tetragonal InTi3 (I4/mmm), -1% axial strain in the [001] direction
functional: LDA
remark: without LO-TO splitting
top optical phonon: 266 cm-1

cubic PtHfBa2O6 (Fm-3m)
functional: GGA-PBEsol
remark: without LO-TO splitting
top optical phonon: 789 cm-1

tetragonal InRuSc2 (P4/mmm), 1 GPa
functional: GGA-PBEsol
remark: doubtful; without LO-TO splitting
top optical phonon: 297 cm-1

monoclinic Sc5LaO9 (Cm)
functional: GGA-PBEsol
remark: without LO-TO splitting
top optical phonon: 664 cm-1

cubic Cd2AgSc (Fm-3m), same cell size and shape as ScAgZn2
functional: LDA
remark: without LO-TO splitting
top optical phonon: 295 cm-1

orthorhombic ordered Sn0.125Ge0.125Si0.75 (Pmm2), 3 GPa
functional: GFN1-xTB (tight binding)
remark: without LO-TO splitting
top optical phonon: 492 cm-1

orthorhombic Au2KRbSeS (Amm2), (001) in-plane biaxial strain of -0.5%
functional: r²SCAN
remark: without LO-TO splitting
top optical phonon: 322 cm-1

monoclinic HgCu2SiS4 (Pc), [001]–[010] shear strain: +3%
functional: GGA-PBEsol
remark: without LO-TO splitting
top optical phonon: 504 cm-1

rock salt GaN
functional: GGA-PBEsol
remark: without LO-TO splitting
top optical phonon: 242 cm-1
experiment: GaN (F-43m): highest zone-centre phonon 552 cm⁻¹

trigonal Ga2In2As3Sb (P3m1), 1 GPa
functional: r²SCAN
remark: without LO-TO splitting
top optical phonon: 255 cm-1

monoclinic Bi4CdZnSr4 (Cm), (001) in-plane biaxial strain of +3.6%
functional: MACE-MPA-0 (machine-learned potential)
remark: without LO-TO splitting
top optical phonon: 128 cm-1

orthorhombic Co2WTa3 (Fmm2), (001) in-plane biaxial strain of -1.5%
functional: GGA-PBEsol
remark: without LO-TO splitting
top optical phonon: 373 cm-1

orthorhombic SiH3Br (Cmc2_1), 1 GPa
functional: HSE06+D3
remark: without LO-TO splitting
top optical phonon: 2312 cm-1

tetragonal TiMgLi2Se4 (I-4)
functional: r²SCAN
remark: without LO-TO splitting
top optical phonon: 349 cm-1

TiRhGe (P63/mmc)
functional: HSE06
remark: without LO-TO splitting
top optical phonon: 323 cm-1

CrB-type ScSi, -3% axial strain in the [010] direction
functional: HSE06
remark: without LO-TO splitting
top optical phonon: 419 cm-1